Computed values

CsCl-type ZnAu, (001) in-plane biaxial strain of -3.6%
functional: SevenNet-0 (machine-learned potential)
remark: without LO-TO splitting
top optical phonon: 121 cm⁻¹

mullite-type Al4Bi2O9, (001) plane strained biaxially by +2%, remaining dimensions unchanged
functional: PBE
remark: doubtful
hole mass (harmonic mean over directions): 2.350 m_e

Al3P2As (#119)
functional: LDA
lowest optical phonon at the zone centre (negative if imaginary): 102.9 cm⁻¹
mean electronic relative permittivity: 8.695
long-wavelength refractive index (mean over directions): 2.949

K3SbS4 (#217)
functional: PBEsol
hole mass (harmonic mean over directions): 1.476 m_e

Hf3TiN4 (Pm-3m)
functional: MACE-MPA-0 (machine-learned potential)
volume: 11 Å³ per atom

β-SnSe (#63), (010) in-plane biaxial strain of -0.75%
functional: rev-vdW-DF2
energy relative to the unstrained cell: 1.189 meV/atom
mean in-plane stress, positive in tension: -0.941 GPa

InP, (001) in-plane biaxial strain of -0.5%
functional: MACE-MPA-0 (machine-learned potential)
volume: 27 Å³ per atom
experiment: unstrained InP (F-43m): volume 25.03 Å³/atom (diffraction)

bcc Fe (#229)
functional: PBEsol
bulk modulus: 222 GPa
experiment: bulk modulus 172 GPa (bcc)